Formula  Symmetry  System  experiment  Functional  Remark  Theoretical minimum direct band gap [eV]
Bi₂CdS₄  C2/m  cell and ions relaxed in r2SCAN+rVV10  -  DD-RSH-CAM with spin-orbit coupling  -  1.76
α-As  -  -  As (Cmce): band gap 0.29 eV (quoted from a scanning tunnelling study)  r2SCAN  it relaxed far from the starting structure  1.26
orthorhombic SrPbO₃  Pnma  geometry: r2SCAN  band gap 1.76 eV (optical)  evGW0  -  1.66
KH₃Se₂O₆  Pbcn  cell and ions relaxed in r2SCAN+rVV10  optical gap 4.88 eV (single crystal, 293 K, optical absorption edge)  mBJ  -  5.93
wurtzite ZnS  P63mc  on the r2SCAN structure  band gap 3.91 eV (2H, 2 K, gap at Gamma)  r2SCAN0  -  4.46
ZrSiO4  I41/amd  -  -  HSE06  -  6.76
InSb₂S₄Cl  C2/m  cell and ions relaxed in r2SCAN+rVV10  band gap 1.8 eV (UV-vis diffuse reflectance)  r2SCANh  -  2.30
cubic BaTiO₃  Pm-3m  -  band gap 3.41 eV (thermal gap from high-temperature equilibrium conductivity (above 600 C), conductivity minimum vs PO2)  HSEsol  -  3.30
K₃SmAs₂S₈  C2/c  -  band gap 2.2 eV (UV/vis/NIR spectroscopy)  MS2  4f levels left out  2.48
ferroelectric NaNO₂  -  -  optical gap 3.14 eV (single crystal, 298 K, approximate, optical absorption edge)  PBE0  -  5.50
spinel Tm₂CdS₄  -  geometry: r2SCAN  optical gap 2.4 eV (spinel, approximate, optical absorption)  HSE06  4f levels left out  2.14
tetragonal TlInTe₂  -  cell and ions relaxed in r2SCAN+rVV10  -  G₀W₀@r2SCAN  -  1.40
zinc blende BeSe  -  geometry: r2SCAN  smallest direct gap 5.5 eV (zincblende, direct gap at zone centre)  G₀W₀@HSE06  -  6.20
Sr2CdGe2OS6  P-421m  -  band gap 3.13 eV (powder, 295 K, diffuse reflectance)  HSEsol  -  3.67
Na₂ZnSn₂S₆  Fdd2  -  band gap 2.71 eV (orthorhombic)  r2SCANh  -  2.86
almandine (Fe₃Al₂Si₃O₁₂)  -  -  -  B3LYP  -  3.74
CoPS₃  C2/m  -  -  B3LYP  it relaxed far from the starting structure  2.99
TbScO3  Pnma  -  TbScO3 (Pnma): band gap 5.61 eV (film, ellipsometry)  LAK  4f levels left out  5.17
Sm₂Mn₃Sb₄S₁₂  C2/m  -  optical gap 1.5 eV  SCAN  4f levels left out  1.41
ZnAs  Pbca  -  -  MS2  -  0.90
Ba6BiB3S12  P21/c  on the r2SCAN+rVV10 structure  -  HSE06 with spin-orbit coupling  -  3.09
EuCdGeSe4  Ama2  on the r2SCAN+rVV10 structure  band gap 2.25 eV (orthorhombic)  CAM-B3LYP  -  4.50
Tm2S3  Ia-3  on the r2SCAN structure  -  r2SCAN0  4f levels left out  4.12
antifluorite Na₂Se  -  -  -  MS2  -  2.66
X2-Y₂SiO₅  -  -  optical gap 6.69 eV (8 K)  r2SCAN  -  5.46
pseudo-hollandite TlCr₅Se₈  -  -  -  PBE0  -  1.69
Sr(NO₃)₂  Pa-3  -  -  vdW-DF2  -  3.61
orthorhombic AgNbO₃  Pbcm  -  band gap 2.8 eV (polycrystal, UV-vis absorption)  r2SCAN0  -  4.36
Ba2InSbSe5  Cmc21  on the r2SCAN+rVV10 structure  -  CAM-B3LYP  -  4.43
spinel CdCr2Se4  Fd-3m  -  band gap 1.3 eV (spinel, 298 K, approximate)  PBE+U  -  0.66
1T-PtS₂  P-3m1  -  -  B3LYP  it relaxed far from the starting structure  3.06
CsNO3  P31  -  -  r2SCAN0  -  6.80